DFT results

Compound & Space group & Case & experiment & Functional & Remark & Volume per atom [Å3/atom] \\
\hline
CuO & R3m & - & CuO (C2/c): volume = 10.13 Å³/atom (diffraction) & DFT (PBEsol) & - & 11.0 \\
Al1 Pt3 & Pm3̄m & - & - & HSE06 hybrid DFT & - & 14.6 \\
SnTeSe & P3m1 & - & - & rev-vdW-DF2 & - & 28.4 \\
Ni1 Sb4 Te7 & P3̄m1 & at 6 GPa & - & r2SCAN+rVV10 & - & 26.6 \\
As1 C1 F5 N2 O1 S2 & P2₁/c & - & volume = 14.87 Å³/atom (diffraction) & vdW-DF & - & 15.6 \\
Nb11 W1 & Cmmm & - & - & HSE12s & - & 17.6 \\
Cd1 In1 Li1 Se3 & Cm & ε_biax = +1% in the (010) plane & - & r2SCAN meta-GGA & - & 27.4 \\
C1 Cd1 F1 K1 O3 & P6̄m2 & at 6 GPa & C1 Cd1 F1 K1 O3 (P-6m2) at ambient pressure: volume = 14.44 Å³/atom (293 K, diffraction) & PET-MAD-S 1.6 (machine-learned potential) & - & 13.0 \\
Ba1 Cd1 P2 Sr1 & Cmc2₁ & - & - & SevenNet-l3i5 (machine-learned potential) & - & 29.1 \\
Pd3Co3Ni & I4mm & - & - & r2SCAN meta-GGA & - & 12.6 \\
O2 V1 & I4₁/amd & - & O2 V1 (P21/c): volume = 9.84 Å³/atom (diffraction) & PET-OMat-S (machine-learned potential) & - & 11.4 \\
Li1 O2 Sc1 & P6₃/mmc & - & - & MACE-MPA-0 (machine-learned potential) & - & 12.8 \\
B2 Fe2 Mg1 & I4/mmm & - & - & r2SCAN meta-GGA & not the ground state; doubtful & 10.0 \\
Ge2 V2 W1 & P4/mbm & - & - & HSEsol & - & 13.8 \\
Al6 Cu2 Ir1 Pt1 & P3m1 & - & - & DFT (PBEsol) & - & 15.3 \\
Bi1 P1 Sc2 & P6₃/mmc & - & - & DFT-LDA & - & 21.1 \\
1T-SiTe₂ & P3̄m1 & - & - & HSE06+D3(BJ) & - & 25.3 \\
B6 Cr1 Nb4 & Cmmm & - & - & r2SCAN meta-GGA & - & 10.5 \\
Sn1 Te2 & R3̄m & - & - & rev-vdW-DF2 & - & 31.5 \\
ordered TiTe₁.₂₅S₀.₇₅ & Cm & - & - & rev-vdW-DF2 & - & 24.8 \\
ordered Rb₀.₅K₀.₅LiCdTe₂ & C222 & - & - & MACE-MPA-0 (machine-learned potential) & - & 33.4 \\
Cd2 Fe3 Zn1 & P4/mmm & - & - & SevenNet-l3i5 (machine-learned potential) & - & 14.9 \\
B1 Cu1 S1 Se1 & Cc & at 8 GPa & - & CHGNet 0.3.0 (machine-learned potential) & - & 14.4 \\
Fe3 Ir2 Ni5 & P3m1 & - & - & PET-OMat-S (machine-learned potential) & - & 12.1 \\
Pb5Bi2OSe & P4/mmm & - & - & DFT (PBEsol) & - & 29.1 \\
Al2 Ge2 Sr3 & Immm & ε_biax = -2.25% in the (100) plane & - & PET-OMAD-S (machine-learned potential) & - & 26.5 \\
CsTaO3 & Pm-3m & - & - & vdW-DF3-opt1 & - & 13.8 \\
C₁₂H₄F₄Cl₂Se₂ & P1̄ & - & - & PET-MAD-S 1.6+D3(BJ) (machine-learned potential) & - & 13.4 \\
Hf1 O3 Sr1 & P6₃/mmc & - & - & SevenNet-0 (machine-learned potential) & - & 14.8 \\
Cr1 Ni6 Sb1 & P4/mmm & - & - & DFT (PBEsol) & - & 11.6 \\
Ga2AlB2P5 & R3m & -2% uniaxial strain along [0001] & - & PET-OMAD-S (machine-learned potential) & - & 16.4 \\
ordered SnS₀.₂₅Se₀.₅Te₀.₂₅ & R3m & - & - & HSE06 hybrid DFT & - & 28.2 \\